{"compound": "Sc5O7 (scandium oxide)", "space_group": "C2/m, #12", "system": "(1 0 -1) slab", "method": "r2SCAN", "E_vac − EF [eV]": 2.24}
{"compound": "AlSiO3", "space_group": "P-31m, #162", "method": "Boltzmann equation in r2SCAN+rVV10", "coherence fraction κC/(κP + κC) at 300 K from r2SCAN BTE calculations [%]": 1.01, "ratio of maximum to minimum directional lattice thermal conductivity at 300 K from the Boltzmann transport equation with the r2SCAN functional": 1.52, "minimum principal component of κph(300 K) from the BTE at the r²SCAN level [W/(m K)]": 47.49, "average relative linewidth ⟨Γ/ω⟩ at 300 K from the r2SCAN phonon Boltzmann equation [%]": 0.52, "orientation-averaged phonon thermal conductivity at 300 K from r²SCAN Boltzmann transport calculations [W/(m K)]": 64.08, "average κ_lat (r2SCAN+vdW, 300 K, grain size 20 nm) [W/(m K)]": 12.84}
{"compound": "ordered Hg0.5Zn0.5Se0.5S0.5", "space_group": "R3m, #160", "method": "r2SCAN", "E_f [eV per atom]": -0.55}
{"compound": "cesium hexachloropalladate", "space_group": "Fm-3m, #225", "method": "Boltzmann equation in r2SCAN+rVV10", "coherence fraction κC/(κP + κC) at 300 K from r2SCAN BTE calculations [%]": 8.83, "ratio of maximum to minimum directional lattice thermal conductivity at 300 K from the Boltzmann transport equation with the r2SCAN functional": 1.00, "minimum principal component of κph(300 K) from the BTE at the r²SCAN level [W/(m K)]": 1.09, "average relative linewidth ⟨Γ/ω⟩ at 300 K from the r2SCAN phonon Boltzmann equation [%]": 4.63, "isotropically averaged lattice contribution to the thermal conductivity at 300 K (vdW-corrected r2SCAN) [W/(m K)]": 1.1}
{"compound": "Ca4S3 (calcium sulfide)", "space_group": "I-43d, #220", "system": "(1 1 1) slab", "method": "r2SCAN+rVV10", "remark": "perhaps lowered by a distortion", "surface energy γ [J/m²]": 0.45}
{"compound": "MnGaSn", "space_group": "I4/mmm", "method": "r2SCAN", "remark": "the magnetic order is undecided", "highest magnetic moment on any atom [μ_B]": 3.63, "saturation magnetization [T]": 0.00, "abs(P(EF)) [%]": 0.00, "magnetic energy difference ΔE = E_other − EFM (lowest-energy other order) [meV per magnetic atom]": -4}
{"compound": "GdScSi", "space_group": "I4/mmm", "method": "r2SCAN", "highest magnetic moment on any atom [μ_B]": 7.32, "saturation magnetization [T]": 1.35, "abs(P(EF)) [%]": 59, "magnetic energy difference ΔE = E_other − EFM (lowest-energy other order) [meV per magnetic atom]": 61}
{"compound": "Zr2Mo2C3 (zirconium molybdenum carbide)", "space_group": "C2/m, #12", "system": "spin-orbit: if heavy", "method": "isotropic Eliashberg theory in r2SCAN", "isotropic Eliashberg Tc [K]": 1.9}
{"compound": "ErFe8Al4", "space_group": "I4/mmm", "method": "r2SCAN", "shear modulus [GPa]": 64, "modulus of elasticity in tension [GPa]": 164}
{"compound": "Mg2CdS3 (magnesium cadmium sulfide)", "space_group": "Cc, #9", "system": "temperature: 300", "method": "HSE06", "lattice thermal conductivity along the c axis at 300 K (BTE, HSE06) [W/(m K)]": 9.27}
{"compound": "ZnC3O3N5H5", "space_group": "Cc", "method": "r2SCAN+rVV10", "volume [A^3/atom]": 9.4, "experimental value": "volume 9.62 Å³/atom (296 K, diffraction)"}
{"compound": "CuScSnS3 (copper scandium tin sulfide)", "space_group": "Cmc2_1, #36", "method": "HSE06", "E_f [eV per atom]": -1.11}